{"compound": "EuIn12S7Se7Zn", "space_group": "P3", "method": "r2SCAN+rVV10", "volume [Å³ per atom]": 30.9}
{"compound": "Nb7O20V", "space_group": "Immm", "system": "no spin", "method": "r²SCAN", "volume [Å³ per atom]": 13.9}
{"compound": "H4N2Sr3", "space_group": "C2/m", "method": "r²SCAN", "volume [Å³ per atom]": 14.7}
{"compound": "CoO16Ti7", "space_group": "P21/m", "method": "r²SCAN", "volume [Å³ per atom]": 11.2}
{"compound": "Al2CsSbTe2", "space_group": "P-4m2", "method": "HSE06+D3", "volume [Å³ per atom]": 32.4}
{"compound": "CdZn15Ge15Sb32Po", "space_group": "P-4", "method": "HSEsol", "volume [Å³ per atom]": 28.5}
{"compound": "Al2GaLi3S10Si10Zn4", "space_group": "C2/m", "method": "r2SCAN+rVV10", "volume [Å³ per atom]": 19.8}
{"compound": "Cu2La2Pb", "space_group": "Cmmm", "method": "r²SCAN", "volume [Å³ per atom]": 24.9}
{"compound": "CuGaO2", "space_group": "I-42d", "measured": "CuGaO2 (R-3m): volume 11.32 Å³/atom (diffraction)", "method": "HSE06+D3", "volume [Å³ per atom]": 11.6}
{"compound": "AsPt3Te5", "space_group": "P31m", "method": "r²SCAN", "volume [Å³ per atom]": 24.9}
{"compound": "Ti2SnO6", "space_group": "P321", "method": "r²SCAN", "volume [Å³ per atom]": 10.8}
{"compound": "CS2V2", "space_group": "Cmmm", "system": "no spin", "method": "r²SCAN", "volume [Å³ per atom]": 15.2}
{"compound": "Pb17PdTi6O36", "space_group": "Cm", "method": "r2SCAN+rVV10", "volume [Å³ per atom]": 15.1}
{"compound": "Ge2Rh3Sn", "space_group": "P6/mmm", "method": "LDA", "volume [Å³ per atom]": 16.6}
{"compound": "GaHf4N2PbTl", "space_group": "Pmn21", "method": "r²SCAN", "volume [Å³ per atom]": 17.7}
{"compound": "SiAsSe", "space_group": "C2", "method": "r2SCAN+rVV10", "volume [Å³ per atom]": 25.1}